DFT results

[DFT-HSE06] baddeleyite-type NbNO in P21/c, monoclinic: calculated smallest direct gap = 2.889 eV [observed: NbNO (P21/c): band gap = 2.1 eV (film)]
[evGW@r2SCAN] lanthanum yttrium oxide (LaYO3) in P-3m1, trigonal: calculated smallest direct gap = 6.232 eV
[GW (G₀W₀@HSE06)] GaBiSbInO6 in R3, rhombohedral, at 2 GPa: calculated smallest direct gap = 4.749 eV
[DFT-HSE06] Be4CdTe5 in I-4m2, +1.6% uniaxial strain along [001]: calculated smallest direct gap = 2.546 eV, energy relative to the unstrained cell = 1.397 meV/atom, uniaxial stress, positive in tension = 1.151 GPa
[r2SCANh] ScAuSe2 in P-3m1, trigonal: calculated smallest direct gap = 1.447 eV
[LMBJ] wurtzite gallium antimonide: calculated smallest direct gap = 0.720 eV [observed: GaSb (P63mc): band gap = 0.84 eV (nanostructure, monochromated valence EELS onset)]
[DFT-HSE06] LiCdAlS3 in Cm, monoclinic: calculated smallest direct gap = 3.461 eV
[evGW0@PBEsol] Au3TaTe4 in P-43m, cubic: calculated smallest direct gap = 1.901 eV
[revTPSS] LiBeZrAu in F-43m: calculated smallest direct gap = 0.872 eV
[HISS] titanium disulfide (TiS2) in P42/mnm, tetragonal (remark: doubtful): calculated smallest direct gap = 0.661 eV
[SCAN0] Rb2SF4Br2 in I4/mmm: calculated smallest direct gap = 2.743 eV
[GW (G₀W₀@HSE06)] NaAuICl in R3m, rhombohedral: calculated smallest direct gap = 5.470 eV
[r2SCAN+D3(BJ)] epsilon-InSe in P-6m2, +1% uniaxial strain along [11-20]: calculated smallest direct gap = 0.758 eV [observed: unstrained InSe (P-6m2): band gap = 1.31 eV (4 K, near-band-edge photoluminescence peak)]
[DFT-HSE06] Cd3Hg2Te5 in Imm2: calculated smallest direct gap = 0.777 eV, hole mass (harmonic mean over directions) = 0.162 m_e
[DFT-PBEsol] BaSiO3 in R-3m, -1.2% biaxial strain in the (11-20) plane: calculated smallest direct gap = 4.052 eV
[HSEsol] aluminum nitride (AlN) in F-43m, cubic, uniaxial ε_[110] = -3%, ε⊥ = 0: calculated smallest direct gap = 5.759 eV, energy relative to the unstrained cell = 13.21 meV/atom, uniaxial stress, positive in tension = -14.06 GPa [observed: AlN (F-43m): smallest direct gap = 5.93 eV (film, spectroscopic ellipsometry)]
[SCAN] GaPbIO6 in P312, trigonal: calculated smallest direct gap = 2.443 eV
[DFT-PBEsol] ordered GaP0.8Sb0.2 in Imm2, orthorhombic: calculated smallest direct gap = 0.684 eV
[HSE06+D3(BJ)] ordered Hf0.5Ti0.5S2 in P-3m1, trigonal, (0001) biaxial strain, ε∥ = +3.6%, ε⊥ = 0: calculated smallest direct gap = 1.192 eV
[HSEsol] ordered Cu2ZnSnSe3.5S0.5 in P1, triclinic, at 3 GPa: calculated smallest direct gap = 0.767 eV
[DFT-HSE06] Sc2InAlN4 in P4mm, +1.5% biaxial strain in the (001) plane: calculated smallest direct gap = 1.487 eV, energy relative to the unstrained cell = 5.188 meV/atom, mean in-plane stress, positive in tension = 5.115 GPa
[DFT (LDA)] bismuth bromide (BiBr3) in C2/m, monoclinic: calculated smallest direct gap = 2.520 eV
[DFT-HSE06] GaAl3PAs3 in Amm2, -3% biaxial strain in the (001) plane: calculated smallest direct gap = 2.072 eV
[r2SCAN+D3(BJ)] SrMgS2O8 in P-3m1: calculated smallest direct gap = 6.571 eV
[DFT-HSE06] ordered Ba0.5Ca0.5S in R-3m, rhombohedral, in the unit cell of SrCaS2: calculated smallest direct gap = 3.336 eV
[r2SCAN+D3(BJ)-ATM] SrSnF6 in P312, trigonal: calculated smallest direct gap = 6.623 eV
[GW (G₀W₀@HSE06)] cubic spinel germanium nitride, under uniaxial strain of +2% in the [001] direction: calculated smallest direct gap = 3.473 eV
[CAM-B3LYP] ScHOSe in P21/m, monoclinic: calculated smallest direct gap = 5.773 eV
[TASK] RbCdClBr2 in P21/m, monoclinic: calculated smallest direct gap = 4.950 eV
[B3LYP] CdIn2SiO6 in R3, rhombohedral, +0.75% isotropic strain within the (0001) plane: calculated smallest direct gap = 3.545 eV
[DFT-HSE06] BaPbLu4O8 in Amm2, orthorhombic, -1.5% isotropic strain within the (001) plane: calculated smallest direct gap = 4.235 eV
[DFT-PBEsol] YScGaN3 in P3m1, trigonal, under uniaxial strain of +1% in the [1-100] direction: calculated smallest direct gap = 1.695 eV